Computed values

* hexagonal CuLi4AsF3 in P6/mmm, No. 191: PBEsol cell volume per atom 12.6 Å³/atom
* trigonal ordered InP0.5As0.5 in P3m1, No. 156: PET-OMAD-S (machine-learned potential) cell volume per atom 26.8 Å³/atom
* WAg in Cmmm: PBEsol cell volume per atom 16.0 Å³/atom
* monoclinic ordered In0.5Ga0.375Al0.125N in Pm, No. 6, +2% (001) biaxial strain: GFN1-xTB (tight binding) cell volume per atom 15.2 Å³/atom
* rhombohedral SnPbS2 in R-3m, No. 166: PBEsol cell volume per atom 24.7 Å³/atom
* orthorhombic MoTi3Si3Ge in Pmm2, No. 25: r²SCAN cell volume per atom 14.8 Å³/atom
* quartz-type AlAsO4: SevenNet-l3i5+D3(BJ) (machine-learned potential) cell volume per atom 13.7 Å³/atom [measured: volume = 13.61 Å³/atom (173 K, diffraction)]
* rhombohedral PbSiBi2 in R3m, No. 160: PBE+D3(BJ) cell volume per atom 29.3 Å³/atom
* tetragonal TiBaO3, +0.8% (110) biaxial strain: PET-OMat-S+D3(BJ) (machine-learned potential) cell volume per atom 13.3 Å³/atom [measured: unstrained TiBaO3 (P4mm): volume = 12.81 Å³/atom (298 K, diffraction)]
* LaScTiBiO6 in Pm: PBEsol cell volume per atom 14.1 Å³/atom
* tetragonal CuCs2SbF6 in P4/mmm, No. 123, P = 10 GPa: AM05 cell volume per atom 16.0 Å³/atom
* K2SbNbO6 in Pmm2, -3% biaxial strain in the (100) plane: PBEsol cell volume per atom 12.0 Å³/atom
* trigonal Cd3SSeTe in P3m1, No. 156: PBE cell volume per atom 30.6 Å³/atom
* rhombohedral MoS2 in R-3m, No. 166: r²SCAN+rVV10 cell volume per atom 17.9 Å³/atom [measured: MoS2 (R3m): volume = 17.73 Å³/atom (diffraction)]
* tetragonal ordered Si0.5Sn0.5 in I-4m2, No. 119, P = 6 GPa: PBE cell volume per atom 20.3 Å³/atom
* rhombohedral ordered IrGe0.25Si0.75 in R3, No. 146: PBE cell volume per atom 13.9 Å³/atom
* fluorite-type TiH2, P = 3 GPa: LDA cell volume per atom 6.7 Å³/atom [measured: TiH2 (Fm-3m) at ambient pressure: volume = 7.25 Å³/atom (diffraction)]
* rutile-type ZrO2 in P42/mnm, No. 136: PET-MAD-S 1.6 (machine-learned potential) cell volume per atom 12.9 Å³/atom [measured: ZrO2 (P21/c): volume = 11.73 Å³/atom (298 K, diffraction)]
* α-cristobalite SiO2 in P41212: non-SCC DFTB (tight binding) cell volume per atom 13.5 Å³/atom [measured: volume = 14.27 Å³/atom (296 K, diffraction)]
* In3Te2S in I4/mmm, at 6 GPa: r²SCAN cell volume per atom 25.3 Å³/atom
* hexagonal close-packed Mo: PET-OMAD-S (machine-learned potential) cell volume per atom 15.6 Å³/atom [measured: Mo (Im-3m): volume = 15.58 Å³/atom (diffraction)]
* Sc2Ge2Te5 in P-3m1: PBE+D2 cell volume per atom 27.8 Å³/atom
* tetragonal ordered Hf0.25Zr0.75O2 in I-42m, No. 121: PBE cell volume per atom 11.5 Å³/atom
* orthorhombic ordered Zr0.5Hf0.5Cu in Pmma, No. 51: PET-OMat-S (machine-learned potential) cell volume per atom 17.3 Å³/atom